DFT results

DFT-PBE gives ordered Hf0.5Zr0.5N (C2/m, no. 12) (+2.4% (010) biaxial strain) an average DOS within approximately ±0.2 eV of the Fermi level of 0.305 states/eV per atom.
DFT-PBEsol gives L10 FePt (P4/mmm) (at 10 GPa) an average DOS within approximately ±0.2 eV of the Fermi level of 0.614 states/eV per atom, a mean Fermi velocity ⟨v_F⟩ of 5.220 10⁵ m/s, a spin polarization P close to the Fermi level of -31.33 % and a largest atomic spin magnetic moment of 2.833 μ_B. Experiment gives FePt (P4/mmm) an ordered moment of 2.8 μB (for Fe, by neutron diffraction, on a bulk sample).
PBE+D3(BJ) gives SrMg (Pm-3m, no. 221) an average DOS within approximately ±0.2 eV of the Fermi level of 0.869 states/eV per atom and a mean Fermi velocity ⟨v_F⟩ of 4.707 10⁵ m/s.
DFT-PBEsol gives TaWCo6 (P4/mmm, no. 123) (+0.8% (001) biaxial strain) an average DOS within approximately ±0.2 eV of the Fermi level of 0.964 states/eV per atom, a strain energy E_s of 2.003 meV per atom and an average in-plane normal stress (+ tensile, − compressive) of 3.568 GPa.
DFT-r2SCAN gives AuInSn3 (Cc, no. 9) (+1% biaxial strain in (100), no Poisson relaxation) an average DOS within approximately ±0.2 eV of the Fermi level of 0.409 states/eV per atom.
DFT-PBE predicts that a sheet of HfSe2 (on the lattice of NbSe2) has an average DOS within approximately ±0.2 eV of the Fermi level of 0.255 states/eV per atom.
vdW-DF-C09 predicts that BaSrIrO4 (I4mm, no. 107) (+2.4% biaxial strain in (001), no Poisson relaxation) has an average DOS within approximately ±0.2 eV of the Fermi level of 0.589 states/eV per atom.
optB88-vdW predicts that dhcp Pd has an average DOS within approximately ±0.2 eV of the Fermi level of 2.136 states/eV per atom.
DFT (LDA) gives AgScOSe (Pmm2, no. 25) (under 2 GPa pressure) an average DOS within approximately ±0.2 eV of the Fermi level of 0.266 states/eV per atom.
DFT-r2SCAN gives CsCl-type CoGa (-3% (001) biaxial strain) an average DOS within approximately ±0.2 eV of the Fermi level of 0.504 states/eV per atom, a mean Fermi velocity ⟨v_F⟩ of 3.393 10⁵ m/s, a strain energy E_s of 10.82 meV per atom and an average in-plane normal stress (+ tensile, − compressive) of -4.486 GPa.
DFT-PBE gives PtNiSi2 (Pmc21, no. 26) (ε_[001] = -3%, uniaxial) an average DOS within approximately ±0.2 eV of the Fermi level of 0.261 states/eV per atom, a strain energy E_s of 9.039 meV per atom and a stress along the uniaxial loading direction (positive for tension) of -7.027 GPa.
DFT-PBEsol predicts that TaMo (Cmmm, no. 65) has an average DOS within approximately ±0.2 eV of the Fermi level of 0.723 states/eV per atom and a mean Fermi velocity ⟨v_F⟩ of 6.517 10⁵ m/s.
DFT-PBE gives BiAlPAs (P3m1, no. 156) (constrained to the InAlPAs lattice) an average DOS within approximately ±0.2 eV of the Fermi level of 0.262 states/eV per atom and a mean Fermi velocity ⟨v_F⟩ of 5.638 10⁵ m/s.
RPBE predicts that CoNiGeSi (P21) (+3% biaxial strain in the (010) plane) has an average DOS within approximately ±0.2 eV of the Fermi level of 0.479 states/eV per atom.
DFT-PBEsol predicts that ordered W0.8Mo0.2N (P-6m2, no. 187) (ε_[0001] = +0.5%, uniaxial) has an average DOS within approximately ±0.2 eV of the Fermi level of 0.516 states/eV per atom, a strain energy E_s of 0.317 meV per atom and a stress along the uniaxial loading direction (positive for tension) of 2.687 GPa.
DFT-PBE predicts that RuCuHg2 (P4/mmm, no. 123) has an average DOS within approximately ±0.2 eV of the Fermi level of 0.710 states/eV per atom, a mean Fermi velocity ⟨v_F⟩ of 3.978 10⁵ m/s, a spin polarization P close to the Fermi level of -49.73 % and a largest atomic spin magnetic moment of 1.037 μ_B.
DFT-r2SCAN gives 1T-PdTe2 (ε_[1-100] = -1%, uniaxial) an average DOS within approximately ±0.2 eV of the Fermi level of 0.463 states/eV per atom, a strain energy E_s of 0.639 meV per atom and a stress along the uniaxial loading direction (positive for tension) of -0.807 GPa.
revPBE predicts that trigonal BaSi2 (P-3m1) has an average DOS within approximately ±0.2 eV of the Fermi level of 0.381 states/eV per atom.
DFT-PBEsol gives NaCuHBr2 (Pmmm, no. 47) (under 5 GPa pressure) an average DOS within approximately ±0.2 eV of the Fermi level of 0.270 states/eV per atom.
DFT (LDA) gives RuCo (Pm-3m) an average DOS within approximately ±0.2 eV of the Fermi level of 1.767 states/eV per atom, a mean Fermi velocity ⟨v_F⟩ of 3.026 10⁵ m/s, a spin polarization P close to the Fermi level of -53.47 % and a largest atomic spin magnetic moment of 1.137 μ_B.
LAK predicts that TaNbNi2Al4 (Cm) (at 2.5 GPa) has an average DOS within approximately ±0.2 eV of the Fermi level of 0.705 states/eV per atom.
WC predicts that NbMo3 (Cmmm) has an average DOS within approximately ±0.2 eV of the Fermi level of 0.502 states/eV per atom and a mean Fermi velocity ⟨v_F⟩ of 7.163 10⁵ m/s.
DFT-r2SCAN gives SiC (P63/mmc, no. 194) (ε_[11-20] = +2%, uniaxial) an average DOS within approximately ±0.2 eV of the Fermi level of 0.100 states/eV per atom.
DFT-r2SCAN gives MnTi2ZrO6 (R3, no. 146) (remark: doubtful) an average DOS within approximately ±0.2 eV of the Fermi level of 0.641 states/eV per atom and a spin polarization P close to the Fermi level of 13.51 %.
rev-vdW-DF2 predicts that InGaSe2Te (Cm) has an average DOS within approximately ±0.2 eV of the Fermi level of 0.219 states/eV per atom.
DFT-PBEsol predicts that Sn2CSi (P3m1, no. 156) (ε_[0001] = -1.2%, uniaxial) has an average DOS within approximately ±0.2 eV of the Fermi level of 0.166 states/eV per atom, a mean Fermi velocity ⟨v_F⟩ of 3.626 10⁵ m/s, a strain energy E_s of 1.568 meV per atom and a stress along the uniaxial loading direction (positive for tension) of -1.972 GPa.
PW91 gives AuZr2 (I4/mmm, no. 139) an average DOS within approximately ±0.2 eV of the Fermi level of 0.528 states/eV per atom and a mean Fermi velocity ⟨v_F⟩ of 4.360 10⁵ m/s.
GFN1-xTB (tight binding) gives Ge5C3 (P3m1, no. 156) (under 8 GPa pressure) an average DOS within approximately ±0.2 eV of the Fermi level of 0.372 states/eV per atom.
DFT-PBE gives Ca3Pb (Pm-3m, no. 221) (remark: doubtful) an average DOS within approximately ±0.2 eV of the Fermi level of 0.301 states/eV per atom.
SCAN gives CsCl-type CaPd (Pm-3m) an average DOS within approximately ±0.2 eV of the Fermi level of 0.337 states/eV per atom, a G_VRH of 17.62 GPa, an aggregate Young's modulus Y (VRH) of 48.83 GPa, a second-order elastic constant C11 of 89.01 GPa, a second-order elastic constant C12 of 62.30 GPa and a second-order elastic constant C44 of 21.21 GPa.
vdW-DF-C09 predicts that Zr6FeTe2 (P-62m, no. 189) (-1.5% (0001) biaxial strain) has an average DOS within approximately ±0.2 eV of the Fermi level of 0.949 states/eV per atom.
SCAN predicts that CuGaO2 (P4mm) has an average DOS within approximately ±0.2 eV of the Fermi level of 0.349 states/eV per atom.